Calculated properties

Q: What does DFT-PBE give for CoPdSi2(100) in P21, monoclinic (13.8 Å film)?
A: The work function is 4.67 eV.

Task: estimate the DFT (LDA) result for a sheet of 3R-MoS2 in R3m (2 layers) (remark: doubtful).
Answer: ionization potential 5.62 eV
In the lab, MoS2 (2H monolayer, P63/mmc) shows an ionisation energy of 6.02 eV (monolayer, UPS).